hexagonal Mn3Ge in P6_3/mmc, #194, -2.25% strain along the [0001] axis, no transverse cell relaxation; PBEsol+DMFT; computed band gap E_g: 0.00 eV; vs measured: unstrained Mn3Ge (phase not stated): band gap 0 eV (a metal, no gap)
orthorhombic Mg5SSe4 in Immm, #71; r²SCANh+SOC; computed band gap E_g: 2.97 eV
rhombohedral InAlO3 in R-3, #148; LDA; computed band gap E_g: 2.88 eV
trigonal ZnS (zinc(II) sulfide) in P3m1, #156, shear strain of +1.8% between the [0001] and [1-100] directions; GW (G0W0 from r²SCAN); computed band gap E_g: 3.63 eV; vs measured: unstrained ZnS (F-43m): band gap 3.7 eV (295 K, optical transmission)
tetragonal CdHgZn2Se4 in P-42m, #111; CAM-B3LYP; computed band gap E_g: 3.66 eV
orthorhombic La2Y2O4TeSe in Amm2, #38, (001) biaxial strain, ε_∥ = +2%, ε_⊥ = 0; LC-ωPBE; computed band gap E_g: 7.22 eV
hexagonal La3CuGeSe7 in P6_3, #173; HISS+SOC; computed band gap E_g: 2.49 eV; vs measured: band gap 2.0 eV (hexagonal, approximate value)
In3AlP4 in Pmm2; GW (G0W0 from HSE06); computed band gap E_g: 2.00 eV; vs measured: In3AlP4 (alloy, P63mc): band gap 2.05 eV (nanostructure, 300 K, cathodoluminescence)
LiNbO3-type magnesium metatitanate, +2% (10-10) biaxial strain; LDA; computed band gap E_g: 3.41 eV; vs measured: unstrained MgTiO3 (geikielite, R-3): band gap 3.7 eV
AgGaTe2 in I-42d, +2.4% shear strain between [100] and [001]; HLE16; computed band gap E_g: 0.98 eV; vs measured: unstrained AgGaTe2 (chalcopyrite, I-42d): band gap 1.32 eV (298 K, direct)
orthorhombic SnSiO4 in P222_1, #17; DD-PBE0; computed band gap E_g: 7.15 eV
tetragonal HfSiO4 (hafnium orthosilicate) in I4_1/amd, #141, (001) biaxial strain, ε_∥ = +3%, ε_⊥ = 0; PBEsol; computed band gap E_g: 5.05 eV; vs measured: unstrained HfSiO4 (amorphous): band gap 6.0 eV
monoclinic Ca2PbCl6 in C2/m, #12, using the Ca2PbBr6 cell parameters; rVV10; computed band gap E_g: 3.72 eV
hexagonal InGaO3 in P63/mmc; HSE06; computed band gap E_g: 3.30 eV; vs measured: InGaO3 (β-Ga2O3 type, C2/m): band gap 3.3 eV (approximate)
rhombohedral Mg4Rh3Ni in R-3m, #166; HSEsol; computed band gap E_g: 0.00 eV
monoclinic GaAlB2N4 in Cm, #8; SCAN; computed band gap E_g: 3.42 eV
AcTlTe2 in R-3m; SOGGA11-X; computed band gap E_g: 3.33 eV
tetragonal Pb3SnS4 in P4/mmm, #123; r2SCAN (remark: doubtful: the gap is so narrow that the bands may be crossed or inverted); computed band gap E_g: 0.09 eV
orthorhombic LiIO3 (lithium iodate) in Pmn2_1, #31; PBEsol; computed band gap E_g: 2.79 eV; vs measured: LiIO3 (P63): band gap 4.0 eV (room-temperature experimental gap)
tetragonal Be2SSe in I-42d, #122, ε_[100] = +1.6%, uniaxial; PBEsol; computed band gap E_g: 2.54 eV
VNbCSn in P-6m2; HSE06; computed band gap E_g: 0.00 eV
monoclinic AlSiTe3 in C2/m, #12; HSE06; computed band gap E_g: 1.71 eV
tetragonal TiS2 (titanium(IV) sulfide) in I4/m, #87; HSE06; computed band gap E_g: 1.01 eV; vs measured: TiS2 (P-3m1): band gap 0.3 eV (give or take 0.1, an indirect gap, at an unstated temperature, by angle-resolved photoemission, on a nearly stoichiometric sample)
rhombohedral Sr2AgSb in R-3m, #166; rMS-RPBEl; computed band gap E_g: 0.20 eV
triclinic CdAgGaSe2S in P1, #1; DD-PBE0; computed band gap E_g: 1.01 eV
tetragonal Zn2SO in P-4m2, #115; HSE06; computed band gap E_g: 1.80 eV; vs measured: ZnO0.5S0.5 (alloy): band gap 2.6 eV (films by pulsed laser deposition and ALD)
tetragonal SrFe2S4 in I4/m, #87; LDA+U; computed band gap E_g: 1.50 eV
orthorhombic RbCuZnSe2 in Cmme, #67; r2SCAN; computed band gap E_g: 2.17 eV
rhombohedral K3AuS2 in R-3c, #167; HSE06; computed band gap E_g: 3.50 eV
tetragonal VWMo2Si8 in P4/mmm, #123; rev-vdW-DF2; computed band gap E_g: 0.00 eV
orthorhombic HfTiCN in Pmn2_1, #31; HSE06; computed band gap E_g: 0.00 eV
Au4Pb4BiSb3 in P-43m; PBEsol; computed band gap E_g: 0.00 eV